When Ag2TeF6 (R-3) is calculated with LDA+SOC, the theoretical band gap is 2.62 eV.
We ran HSE06 on LaPd2Sb (R-3m, rhombohedral) and found that its cell volume per atom is 22.3 Å3/atom.
We ran PBEsol on YCl (yttrium monochloride) (R-3m, rhombohedral) (remark: doubtful: a missing or small moment may come from starting with too little spin, or none) and found that its lowest zone-center optical phonon frequency (negative if imaginary) is 46.60 cm⁻¹.
When Ag4OBrI (I4mm, tetragonal) is calculated with HSE06, the D_calc is 7.080 g/cm^3, the average nearest-neighbour interatomic distance is 2.451 Å, the unit-cell parameter a is 4.456 Å, the cell parameter along the c axis is 15.46 Å and the mean first-shell distance at the Ag site is 2.297 Å.
We ran HISS on Ti2Cd (P6_3/mmc, hexagonal) (remark: doubtful: the run may have ended in a false, metastable or unconverged electronic or spin state) and found that its cell volume per atom is 18.8 Å3/atom. Measurements on Ti2Cd (I4/mmm) find a volume of 18.36 Å³/atom (diffraction).
When TiNbSe4 (P2/m, monoclinic) (ε_biax = -2% in the (001) plane) is calculated with HSE06+D3(BJ), the lowest zone-center optical phonon frequency (negative if imaginary) is 130.0 cm⁻¹.
We ran PBEsol on Zn4SeTe3 (Amm2, orthorhombic) and found that its speed of sound (shear waves, polycrystal) is 2.098 km/s and its Θ_D (elastic) is 233.9 K.
We ran r2SCAN on CdIn4As4S (R3m) and found that its cell volume per atom is 28.0 Å3/atom.
We ran PBEsol on Ca4SSe3 (Cmmm) (-3.6% biaxial strain in the (001) plane, other dimensions held) (remark: without LO-TO splitting) and found that its maximum zone-center phonon frequency (no LO-TO splitting) is 287 cm⁻¹.
We ran PBEsol on Mg4GeSiO8 (P3m1, trigonal) (remark: without LO-TO splitting) and found that its maximum zone-center phonon frequency (no LO-TO splitting) is 927 cm⁻¹.
We ran HSE06 on RhAs (rhodium monoarsenide) (P6_3/mmc, hexagonal) (in the unit cell of RhSb) and found that its theoretical band gap is 0.00 eV. Experimentally, unstrained RhAs (B31, Pnma) has a band gap of 0 eV (a metal, no gap).
We ran PBEsol on AuCNS (R3m, rhombohedral) and found that its hole effective mass (harmonic mean over directions) is 0.527 m_0.
When rutile tin dioxide (P4_2/mnm, tetragonal) (+0.8% uniaxial strain parallel to [110]) is calculated with HSE06, the cell volume per atom is 12.1 Å3/atom. As measured, unstrained SnO2 (P42/mnm) has a volume of 11.92 Å³/atom (diffraction).
We ran r2SCAN+SOC on SrMn2Sb2 (P-3m1) (-2% biaxial strain in the (0001) plane) (remark: not the ground state) and found that its mean density of states in a window of roughly ±0.2 eV centred on E_F is 0.740 states/eV per atom, its max. atomic spin moment m_s is 3.953 μ_B and its largest orbital moment magnitude on any atom is 0.025 μ_B.
We ran optB88-vdW on K3Ta2BiO9 (P-3m1) (remark: doubtful: it includes the strain energy of another functional's geometry) and found that its formation energy from the elements is -2.43 eV per atom.
When Ga3SbN3As (P3m1, trigonal) is calculated with HSE06, the cell volume per atom is 15.8 Å3/atom.
When Si3C (P-4m2) (+1.6% biaxial strain in the (001) plane) is calculated with PBEsol+D3(BJ) (remark: doubtful), the bare c-axis plasma frequency ω_p,c is 1.392 eV.
We ran PBEsol on Bi2O2Se (bismuth oxyselenide) (I4/mmm, tetragonal) (+1% uniaxial strain parallel to [001]) and found that its unit-cell parameter a is 3.867 Å, its cell parameter along the c axis is 12.27 Å, its D_calc is 9.576 g/cm^3, its average nearest-neighbour interatomic distance is 2.507 Å, its shortest Se–X distance (X in the first shell) is 3.269 Å and its longest center-to-vertex distance in the Se coordination polyhedron is 3.867 Å. Experimentally, unstrained Bi2O2Se (tetragonal layered, I4/mmm) has a = 3.88, c = 12.16 Å.
We ran PBEsol on MgCd2Ir9 (Imm2, orthorhombic) and found that its cell volume per atom is 14.7 Å3/atom.
We ran r2SCAN on Sb4SeTe5 (C2/m, monoclinic) and found that its formation energy from the elements is -0.09 eV per atom.
When Cd3Be2SSe4 (R3m, rhombohedral) is calculated with HSE06, the cell volume per atom is 23.3 Å3/atom.
We ran r2SCAN on Mo2Mn3Si (R-3m, rhombohedral) (in the unit cell of Nb2Mn3Si) (remark: without LO-TO splitting) and found that its maximum zone-center phonon frequency (no LO-TO splitting) is 481 cm⁻¹.
We ran LDA+U on NaTbO2 (I41/amd) and found that its max. atomic spin moment m_s is 5.875 μ_B.
When Ti6TeSe3 (Amm2) is calculated with rMS-RPBEl, the mean density of states in a window of roughly ±0.4 eV centred on E_F is 0.610 states/eV per atom.
We ran HSEsol on InGa5P6 (P-4m2, tetragonal) and found that its theoretical direct gap E_g,dir is 2.091 eV.
When SnPbSi (P-3m1, trigonal) is calculated with MACE-MPA-0 (machine-learned potential), the elastic constant C44 is 10.84 GPa, the polycrystalline Poisson's ratio ν (Hill average) is 0.400, the isotropic aggregate V_P is 2.906 km/s, the speed of sound (shear waves, polycrystal) is 1.185 km/s and the Θ_D (elastic) is 126.5 K.
When ZrNbN2 (Pmmn) is calculated with PBEsol+DMFT, the theoretical band gap is 0.00 eV.
When Be3Zn2SeTe4 (R3m, rhombohedral) is calculated with HSE06, the CBM effective mass is 0.21 m_0.
We ran r2SCAN on CaNi2SiAs (I4mm, tetragonal) and found that its ρ(300 K) is 27.9 uOhm cm.
When Fe5Ni (P4/mmm, tetragonal) (+3% uniaxial strain parallel to [001]) is calculated with r2SCAN (remark: not the ground state), the lowest zone-center optical phonon frequency (negative if imaginary) is 78.30 cm⁻¹.
We ran r2SCAN on Sr2Ca2I3Br5 (Cm) (remark: doubtful: it includes the strain energy of another functional's geometry) and found that its mixing enthalpy with respect to P2/m SrCaI4 and P2/m SrCaBr4 is 0.634 meV per atom.
When Mg2ZnN2 (I4/mmm, tetragonal) is calculated with HSE06, the theoretical band gap is 1.36 eV.